DFT results

Q: What does DD-r2SCANH with spin-orbit coupling give for cadmoindite (cadmium thioindate)?
A: The theoretical Eg is 2.67 eV.
Experimentally, it has a band gap of 2.2 eV (single crystal, 0 K, electrical measurements).

Q: What does r2SCAN+rVV10 give for RuIrO5 [P4/nmm]?
A: The magnetic moment is 0.00 Bohr magnetons per atom.

Q: What does r2SCAN meta-GGA give for Ge2 Si1 [C2/m, No. 12]?
A: The crystal density is 4.40 g/cc, the energy relative to competing phases is 7 meV atom⁻¹ and the cohesive energy of the solid is 4.14 eV/atom.

Q: What does r2SCAN+rVV10 give for Cu5TeS4 [Pc]?
A: The V/N is 18.1 Å^3/atom.

Task: estimate the r2SCAN+U result for B2 Hf1 Ni5 O10 [Pnma, No. 62].
Answer: ΔHf -2.09 eV/atom

Task: estimate the r2SCAN meta-GGA result for As1 N1 Sr3 [Pnma, No. 62].
Answer: magnetic moment 0.00 Bohr magnetons per atom

Task: estimate the r2SCAN+rVV10 result for S5 Sb2 Si1 [P-1, No. 2].
Answer: crystal density 3.14 g/cc, energy relative to competing phases 53 meV atom⁻¹ and cohesive energy of the solid 3.65 eV/atom

Task: estimate the r2SCAN meta-GGA result for Ba4 Co1 Fe1 N4 [P63/m, No. 176].
Answer: maximum magnetic moment on an individual atom 1.58 μB, μ0M 0.01 T and energy by which FM order is favored over the best competing order -24 meV per magnetic atom

Task: estimate the r2SCAN+U result for Rb4AgCuTiF12 [I41md].
Answer: ΔHf -2.81 eV/atom

Q: What does r2SCAN, at 300 K with vibrations give for Fe4Ni3PtSi16 [P4/mmm]?
A: The r2SCAN volume at 300 K including vibrational effects is 13.23 Å^3/atom.

Task: estimate the r2SCAN+U result for O3 V1 Zr1 [Pna21, No. 33].
Answer: ΔHf -3.09 eV/atom

Task: estimate the r2SCAN meta-GGA result for Ba1 Sb2 Te4 (11-1) [P21/c, No. 14] (remark: perhaps lowered by a distortion).
Answer: surface energy σ 0.24 J m-2